* η-Hf₃N₂: r²SCAN volumetric mass density 13.50 g/cm³, E_coh per atom 7.34 eV/atom, total DOS at the Fermi energy 0.25 per eV per atom
* CrCl (space group No. 63): r2SCAN+U+rVV10 formation energy from the elements -0.54 eV/atom
* Cs₂ScRe(CN)₆ (space group No. 225), spin-restricted: r²SCAN formation energy from the elements -0.53 eV/atom
* Tl₂MnSnSe₄ (space group No. 121): r2SCAN+rVV10 net magnetization 0.00 μ_B/atom
* δ2-molybdenum mononitride: PBEsol, harmonic PBEsol frequency of the lowest zone-center optical mode (imaginary given as negative) 159 cm^-1, highest Γ-point phonon frequency without LO-TO splitting (PBEsol) 637 cm^-1, lowest cell-doubling zone-boundary phonon frequency from PBEsol (imaginary frequencies given as negative) -159 cm^-1, most negative phonon frequency (PBEsol, 0 if no imaginary modes) -159 cm^-1, PBEsol highest phonon frequency ω_max 637 cm^-1
* CoGeS₃ (space group No. 132): r²SCAN net magnetization 0.00 μ_B/atom
* CuCrHfS₄ (space group No. 74): r²SCAN largest atom-resolved magnetic moment 2.76 μB, spontaneous magnetization 0.00 T, energy gain of the FM state over the most stable alternative spin configuration -13 meV per magnetic atom
* KIrF₆ (potassium hexafluoroiridate(V)) (space group No. 84): r²SCAN volumetric mass density 4.45 g/cm³, energy relative to the most stable decomposition products 8 meV atom⁻¹, E_coh per atom 3.79 eV/atom
* Na₂ZnCoO₄ (space group No. 7): r²SCAN energy difference ΔE = E(AFM) − E(FM) with both states in the same structure -23.6 meV per magnetic atom, change in the magnetic energy difference (antiparallel minus parallel) per 1% volume increase -0.05 meV per magnetic atom, excess volume ΔV/V of the FM configuration over the antiparallel configuration -0.01 %, ratio of local moment magnitudes in the ferromagnetic state to those in the antiferromagnetic state 1.02
* PbZnTeO₆ (space group No. 149): r²SCAN atomic volume 12.2 Å³/atom
* TlLuO2 (space group P-3m1): r2SCAN+rVV10 atomic volume 16.4 Å³/atom
* Heusler Pd2HfAl (space group Fm-3m): GGA-PBE net magnetization 0.00 μ_B/atom
* CaCrO₂ (space group No. 123): HSE computed electronic band gap 2.21 eV
* CsTmO₂ (space group No. 166): r²SCAN (remark: 4f moments left out) net magnetization 0.00 μ_B/atom
* Mn₃FeBeB₃ (space group No. 6): r²SCAN volumetric mass density 6.36 g/cm³, energy relative to the most stable decomposition products 56 meV atom⁻¹, E_coh per atom 4.93 eV/atom, total DOS at the Fermi energy 0.22 per eV per atom
* MnNi4P (space group P3m1): r²SCAN net magnetization 1.05 μ_B/atom
* LiHoAs₂ (space group No. 129): GGA-PBE (remark: 4f levels left out) computed electronic band gap 0.00 eV
* Sr₃Ag₂Zn₄Ga₆ (space group No. 139): GGA-PBEsol net magnetization 0.00 μ_B/atom
* Li₃YSb₂ (space group No. 164): GGA-PBE formation energy from the elements -0.84 eV/atom
* (H₃O)AlF₄ (space group No. 4): r2SCAN+rVV10 net magnetization 0.00 μ_B/atom
* Mo₂CrB₂ (space group No. 127): GGA-PBE volumetric mass density 8.32 g/cm³, energy relative to the most stable decomposition products -32 meV atom⁻¹, E_coh per atom 6.30 eV/atom, total DOS at the Fermi energy 0.63 per eV per atom
* TlBS₂ (space group No. 9): GGA-PBE net magnetization 0.00 μ_B/atom
* vacancy-ordered double perovskite cesium hexachlorotitanate: r2SCAN+U+rVV10 atomic volume 29.1 Å³/atom [lab value: volume 29.64 Å³/atom (diffraction)]
* RbPaF₆ (space group No. 163): HSE computed direct gap Eg^dir 6.90 eV
* Si(NH3)H3I (space group Pmn21): PBE+D3 net magnetization 0.00 μ_B/atom
* Na₃VCl₆ (space group No. 14): r²SCAN net magnetization 0.00 μ_B/atom
* Cu₃MgO₄ (space group No. 2): r²SCAN volumetric mass density 5.90 g/cm³, E_coh per atom 4.34 eV/atom
* Cs₂Cu₃S₄ (space group No. 69): r²SCAN volumetric mass density 4.11 g/cm³, energy relative to the most stable decomposition products 91 meV atom⁻¹, E_coh per atom 3.40 eV/atom, total DOS at the Fermi energy 0.13 per eV per atom
* AgCo(SO₄)₂ (space group No. 2): r2SCAN+U formation energy from the elements -1.33 eV/atom
* Li₃Sc₆Ag₅Si₄ (space group No. 189): r²SCAN formation energy from the elements -0.45 eV/atom
* YbAcBe₂Si₂ (space group No. 194): r²SCAN modulus of rigidity (G) 65.2 GPa, elastic modulus 151 GPa
* Pt₅Ga₃ (space group No. 65): r²SCAN net magnetization 0.00 μ_B/atom